We ran LDA on a 2D sheet of CoO₂ (cobalt dioxide) and found that its electron work function is 7.96 eV.

We ran MACE-MPA-0 (machine-learned potential) on ordered In₀.₆Al₀.₄P (Imm2) and found that its modulus of rigidity (Hill average) is 36.56 GPa, its Young's modulus E in the Hill approximation is 95.64 GPa, its VRH Poisson's ratio is 0.308, its estimated Vickers hardness (empirical correlation) is 5.520 GPa, its longitudinal sound velocity vl (polycrystalline) is 5.878 km s⁻¹ and its transverse elastic wave velocity in the polycrystal is 3.096 km s⁻¹.

We ran LDA on Rh₃OsB₈ (Amm2) (-0.8% biaxial strain parallel to (001)) and found that its cell volume per atom is 8.8 Å³/atom.

When CrSi (chromium monosilicide) (F-43m) is calculated with AM05, the cell volume per atom is 19.6 Å³/atom. Experimentally, CrSi (P213) has a volume of 12.33 Å³/atom (diffraction).

We ran PBE on NbTi₂N₃ (P-3m1) (+1.2% biaxial strain parallel to (0001)) and found that its out-of-plane strain normal to (0001) is -1.164 %.

We ran PBEsol on Sn₅Pb₅S₆Te₄ (Cm) (-2.4% biaxial strain parallel to (100)) and found that its ΔE vs. the undeformed cell is 12.55 meV atom⁻¹ and its average in-plane stress (σxx + σyy)/2 (tensile > 0) is -3.177 GPa.

When Ni₆PtFe (P4/mmm) is calculated with PBE, the average DOS within approximately ±0.2 eV of the Fermi level is 1.250 states/eV per atom, the spin polarisation near the Fermi level is -66.32 % and the max. atomic spin moment ms is 2.872 Bohr magnetons.

When Nb₂O₃Se (P3m1) (+3% biaxial strain parallel to (0001)) is calculated with r2SCAN, the average DOS within approximately ±0.2 eV of the Fermi level is 0.972 states/eV per atom.

When ordered Zr₀.₅Ti₀.₅Si (Pmmn) is calculated with rSCAN (remark: doubtful: it includes the strain energy of another functional's geometry), the E_form is -0.58 eV atom⁻¹.

When Ru2PtNiGe4 (Pm) is calculated with PBE, the a is 5.702 Å, the lattice parameter b is 3.259 Å, the c-axis length is 6.512 Å, the density is 10.24 g/cm³, the mean NN distance is 2.451 Å and the lattice angle β of the conventional cell is 90.29 degrees.

We ran PET-MAD-S 1.6 (machine-learned potential) on GaW₄S₈ (F-43m) and found that its E_form is -0.82 eV atom⁻¹.

When AuB3Sb3 (Pm) is calculated with PET-MAD-S 1.6 (machine-learned potential), the cell volume per atom is 22.1 Å³/atom.

We ran PBE on orthorhombic iron disulfide (+1% biaxial strain parallel to (001)) and found that its calculated energy band gap is 0.79 eV.

When Cs3IBr2 (P-6m2) is calculated with PBE, the modulus of rigidity (Hill average) is 4.16 GPa, the Young's modulus E in the Hill approximation is 10.86 GPa, the C11 is 12.95 GPa, the C12 is 7.22 GPa and the C13 is 6.10 GPa.

When chalcopyrite lithium indium telluride (I-42d) is calculated with PBEsol, the wavenumber of the lowest-lying optical phonon at the Brillouin zone centre (negative if imaginary) is 38.54 cm⁻¹.

When Pb2ZrTiO6 (P4/mmm) (at 12 GPa) is calculated with SevenNet-l3i5 (machine-learned potential), the cell volume per atom is 12.9 Å³/atom.

When novgorodovaite (CaCH₂O₃Cl) (-1% biaxial strain parallel to (001)) is calculated with PBEsol (remark: doubtful), the me* is 3.14 m_e.

When TiCa₂SiO₆ (P4/mmm) is calculated with rigid-ion Morse (force field), the bulk modulus is 199 GPa. Measurements on TiCa2SiO6 (Fm-3m) find a bulk modulus of 185 GPa (in situ X-ray diffraction equation of state).

When TaAl₂SrO₆ (P4/mmm) (pressurized to 2 GPa) is calculated with LDA+SOC, the average DOS within approximately ±0.2 eV of the Fermi level is 0.189 states/eV per atom.

When fluorite-type Ga₂Pt is calculated with PBE, the C44 is 27.29 GPa, the VRH Poisson's ratio is 0.407, the longitudinal sound velocity vl (polycrystalline) is 3.679 km s⁻¹, the transverse elastic wave velocity in the polycrystal is 1.455 km s⁻¹ and the Debye temperature from elastic wave velocities is 187.0 K.

We ran RPBE on LiAg2 (P-62m) (-3.6% uniaxial strain along [1-100]) and found that its cell volume per atom is 16.9 Å³/atom.

We ran PBE on AlGa₅N₆ (Cm) ((001)-plane biaxial strain: +2.4%, cell clamped out of plane) and found that its reciprocal of the direction-averaged inverse hole effective mass is 0.407 m_e, its ΔE vs. the undeformed cell is 17.54 meV atom⁻¹ and its average in-plane stress (σxx + σyy)/2 (tensile > 0) is 9.577 GPa.

We ran PBE on Co₃N₄ (F-43m) (cell parameters taken from Co₃O₄) (remark: doubtful) and found that its average DOS within approximately ±0.4 eV of the Fermi level is 0.843 states/eV per atom.

We ran PET-OMat-S (machine-learned potential) on 14H-SiC (P3m1) (-0.8% uniaxial strain along [1-100]) and found that its cell volume per atom is 10.4 Å³/atom. In the lab, unstrained SiC (P3m1) shows a volume of 10.35 Å³/atom (diffraction).

We ran rev-vdW-DF2 on InAl₂N₃ (Immm) and found that its calculated energy band gap is 2.31 eV.

We ran AM05 on AlInCu₂O₄ (C2/m) (+1% biaxial strain parallel to (001)) and found that its me* is 0.51 m_e.

When TaNbC2 (P-6) (+1.6% biaxial strain in the (0001) plane) is calculated with r2SCAN, the out-of-plane strain normal to (0001) is -1.312 %.

When Ti₂ZrHfO₈ (Cm) is calculated with PBEsol+U, the calculated minimum direct energy gap is 3.772 eV.

We ran PBE on Fe₂Mn (P-3m1) (-0.75% biaxial strain parallel to (0001)) and found that its out-of-plane strain normal to (0001) is 0.517 %.

We ran SevenNet-0 (machine-learned potential) on HgPdSr₂O₄ (P4/mmm) and found that its wavenumber of the lowest-lying optical phonon at the Brillouin zone centre (negative if imaginary) is -94.50 cm⁻¹.

When cubic germanium telluride is calculated with r2SCAN, the VRH Poisson's ratio is 0.162, the longitudinal sound velocity vl (polycrystalline) is 4.255 km s⁻¹, the transverse elastic wave velocity in the polycrystal is 2.704 km s⁻¹ and the Debye temperature from elastic wave velocities is 296.4 K. Experiment gives GeTe (R3m) a Poisson's ratio of 0.27 (resonant ultrasound spectroscopy at room temperature), a longitudinal speed of sound of 3.3 km/s (polycrystal, resonant ultrasound spectroscopy) and a Debye temperature of 166 K (calorimetric, from liquid-helium-range heat capacity). Experiment gives GeTe (rhombohedral, R3m) a transverse speed of sound of 1.959 km/s (ceramic, 300 K, ultrasonic flaw detector).

When SbGaSe₂Te (C2/m) is calculated with r²SCAN+D3(BJ), the cell volume per atom is 26.1 Å³/atom.